First-principles data

LDA run on Zr2S3Se (P3m1, trigonal) finished: bulk modulus = 43 GPa
PET-OMat-S (machine-learned potential) run on CdNiS2 (Fd-3m) finished: bulk modulus = 79 GPa
PET-OMat-S (machine-learned potential) run on InGaNAs (Pmm2, orthorhombic) finished: bulk modulus = 79 GPa
revPBE+D3(BJ) run on Cd2HgSeTe2 (I-4m2, tetragonal) finished: bulk modulus = 45 GPa
PBEsol run on ZrSn3Te8 (R-3m, rhombohedral) finished: bulk modulus = 30 GPa
PET-OMat-S (machine-learned potential) run on Sn2PbSeTe2 (P3m1) finished: bulk modulus = 29 GPa
r2SCAN+D3(BJ) run on CsPbI3 (Pm-3m, cubic), on the lattice of CsPbBr3 finished: bulk modulus = 40 GPa; vs observed: unstrained CsPbI3 (orthorhombic Pnma): bulk modulus 27.7 GPa (298 K, synchrotron XRD)
PBEsol run on fcc Cu finished: bulk modulus = 166 GPa; vs observed: bulk modulus 137.8 GPa
PBEsol+D3(BJ) run on ZnCd3Te4 (P-43m, cubic) finished: bulk modulus = 49 GPa
LDA run on CuGaS2 (P63/mmc, hexagonal) finished: bulk modulus = 83 GPa; vs observed: CuGaS2 (I-42d): bulk modulus 97 GPa
PBEsol run on Ba2SnPbO6 (P4/mmm) finished: bulk modulus = 126 GPa
PET-MAD-S 1.6 (machine-learned potential) run on Ta2NbN3 (P-6, hexagonal) finished: bulk modulus = 271 GPa
LDA run on NaCuSe (P4/nmm, tetragonal) finished: bulk modulus = 52 GPa
MACE-MPA-0 (machine-learned potential) run on RuCu (C2/m, monoclinic) finished: bulk modulus = 194 GPa
PBEsol run on ScNbB4 (P6/mmm) finished: bulk modulus = 249 GPa
PET-OMAD-S (machine-learned potential) run on NbP (Fm-3m, cubic) finished: bulk modulus = 179 GPa; vs observed: NbP (I41md): bulk modulus 207 GPa (synchrotron XRD in a diamond anvil cell)
PET-MAD-S 1.6+D3(BJ) (machine-learned potential) run on TaNbP2 (Cc, monoclinic) finished: bulk modulus = 172 GPa
PBE+D3(BJ) run on V2Mo2O11 (R-3m, rhombohedral) finished: bulk modulus = 57 GPa
MACE-MPA-0 (machine-learned potential) run on K2ClBr (P4/mmm, tetragonal), on the lattice of Tl2ClBr finished: bulk modulus = 12 GPa
PET-MAD-S 1.6 (machine-learned potential) run on ScN (F-43m), on the lattice of InN finished: bulk modulus = 101 GPa; vs observed: ScN (Fm-3m): bulk modulus 221 GPa (powder, synchrotron XRD in a diamond anvil cell to 53.9 GPa)
PBE run on BaSrHf2O6 (Fm-3m) finished: bulk modulus = 158 GPa
RPBE run on B2 CoFe (Pm-3m, cubic) finished: bulk modulus = 171 GPa; vs observed: bulk modulus 188 GPa (300 K)
GFN1-xTB (tight binding) run on Pb4SeSTe2 (P4/mmm, tetragonal) finished: bulk modulus = 99 GPa
MACE-MPA-0 (machine-learned potential) run on PbHgSSe (P4/mmm, tetragonal) finished: bulk modulus = 43 GPa
PBEsol run on Th5Sn3 (P63/mcm, hexagonal) finished: bulk modulus = 77 GPa
SevenNet-0+D3(BJ) (machine-learned potential) run on In2GaAlO6 (P-6m2, hexagonal) finished: bulk modulus = 182 GPa
AM05 run on rock-salt TlBr (Fm-3m), on the lattice of TlCl finished: bulk modulus = 36 GPa; vs observed: unstrained TlBr (CsCl type, Pm-3m): bulk modulus 21.3 GPa (300 K, isothermal, converted from adiabatic value)
GFN1-xTB (tight binding) run on In7P5As2 (Imm2), Imm2 order with 29% unlike pairs finished: bulk modulus = 63 GPa
PBEsol run on TiV3O8 (C2/m) finished: bulk modulus = 242 GPa
PBEsol run on CuAl3 (Pm-3m, cubic) finished: bulk modulus = 111 GPa
PBEsol run on InY2AlN4 (P3m1) finished: bulk modulus = 129 GPa
PBEsol run on PdPt (P4/mmm, tetragonal), on the lattice of PdNi finished: bulk modulus = 536 GPa